Computed values

* monoclinic SrCa<sub>2</sub>Zr<sub>3</sub>N<sub>6</sub> in C2/m: vdW-DF2 directional harmonic mean hole mass ⟨1/m<sub>h</sub>*⟩⁻¹ 0.433 m₀, CaZrN<sub>2</sub>–SrZrN<sub>2</sub> mixing energy (R-3m endmembers as reference) 13.26 meV/atom
* GeTiO4 in Cmmm: DD-PBE0 theoretical minimum direct band gap 2.800 eV
* rhombohedral KNbO<sub>3</sub> in R3m: r2SCAN meta-GGA lowest ω<sub>opt</sub>(Γ) (< 0 if imaginary) 185.3 cm-1, one-third of the trace of the high-frequency dielectric tensor 4.877, directionally averaged long-wavelength refractive index 2.208, birefringence (n<sub>e</sub> − n<sub>o</sub>) -0.097 [measured: KNbO3 (Amm2): electronic permittivity 4.69, refractive index 2.2912 (single crystal, at 600 nm); KNbO3 (orthorhombic, Amm2): size of the birefringence 0.1323 (single crystal, at 1064 nm)]
* hexagonal SrZnOTe in P6<sub>3</sub>mc, +1.5% biaxial strain parallel to (10-10): GGA-PBEsol atomic volume 23.2 A^3/atom
* ZrSi2C3 in Imm2: HSE06 hybrid DFT lattice parameter along the a axis 3.208 Å, b 9.912 Å, c 4.556 Å, crystal density 4.206 g/cm3, mean nearest-neighbour distance 1.927 Å, smallest first-neighbour distance of carbon 1.877 Å
* rhombohedral ordered Si<sub>0.5</sub>Ge<sub>0.125</sub>Sn<sub>0.375</sub> in R3m, -1% biaxial strain parallel to (0001): GGA-PBEsol (remark: without LO-TO splitting) highest optical phonon frequency at Γ 439 cm-1
* rhombohedral ScGeSbTe<sub>4</sub> in R3m: HSE06 hybrid DFT (remark: doubtful: it includes the strain energy of another functional's geometry) formation energy from the elements -0.56 eV per atom
* tetragonal MgMoRh<sub>2</sub> in P4/mmm: GGA-PBEsol (remark: without LO-TO splitting) highest optical phonon frequency at Γ 295 cm-1
* Na2SnSTe2 in P3m1, on the lattice of Ag2SnSTe2: r2SCAN meta-GGA (remark: without LO-TO splitting) highest optical phonon frequency at Γ 246 cm-1
* Ni2AgAl3 in P4/mmm: HSE06 hybrid DFT mean density of states in a window of roughly ±0.2 eV centred on E<sub>F</sub> 0.235 states/eV per atom
* orthorhombic Sr<sub>2</sub>ZnO<sub>3</sub> in Immm: DFT-LDA theoretical minimum direct band gap 2.351 eV
* tetragonal YTiGe in P4/nmm: PET-OMat-S (machine-learned potential) atomic volume 21.1 A^3/atom [measured: volume 20.85 Å³/atom (diffraction)]
* tetragonal Sb<sub>4</sub>AlNAs<sub>4</sub> in I-4: HSE06 hybrid DFT atomic volume 24.5 A^3/atom
* ScZr4Ga in Cmmm: HSE12s atomic volume 22.1 A^3/atom
* trigonal NaCaLaBr<sub>6</sub> in P3: r2SCAN meta-GGA atomic volume 28.3 A^3/atom
* K2LiSb in R3m: HSE06 hybrid DFT atomic volume 34.3 A^3/atom